1. BiNbSe4 (space group Cmmm): HSE06 computed band gap 0.00 eV
2. cobalt monoaluminide (space group P213), biaxially strained by +3% in the (111) plane: PBE computed band gap 0.00 eV; vs observed: unstrained CoAl (Pm-3m): band gap 0 eV (metallic, no gap)
3. elemental lead (space group Fd-3m), under 1.5 GPa: PBE+rVV10L computed band gap 0.00 eV; vs observed: Pb (Fm-3m) at ambient pressure: band gap 0 eV (a metal, no gap)
4. Bi2In2Se3Te3 (space group Cm): r2SCAN computed band gap 0.16 eV
5. SbAlSe2Te (space group R3m): HSE06 computed band gap 0.52 eV
6. gallium monosulfide, two-dimensional structure, uniaxial strain ε_yy = +0.5%, y in-plane and ⊥ shortest lattice vector: PW91 computed band gap 2.25 eV
7. HfZrSiGeTe8, sheet, -1% uniaxial strain along a shortest lattice vector: revPBE computed band gap 0.67 eV
8. Sc2BiAlO6 (space group R3), +1% uniaxial strain along [0001]: revPBE computed band gap 2.63 eV
9. ZrSi2O6 (space group C222): PBEsol computed band gap 5.00 eV
10. FeCoSi4 (space group P4/mmm): PBE computed band gap 0.00 eV
11. Ge2SiN4 (space group Pm): B3LYP computed band gap 5.12 eV
12. ZrSnSe4, two-dimensional structure, biaxially strained in plane by +0.75%: r2SCAN (remark: doubtful: the gap is so narrow that the bands may be crossed or inverted) computed band gap 0.03 eV
13. Bi2FeAlO6 (space group R-3), biaxially strained by -1% in the (0001) plane: HSE06 computed band gap 3.00 eV
14. Mg6WTeO12 (space group R-3): PBE computed band gap 3.50 eV
15. InGaSbAs (space group R3m): HSE06 computed band gap 0.00 eV
16. NiAgIn2 (space group P2/m): LDA computed band gap 0.00 eV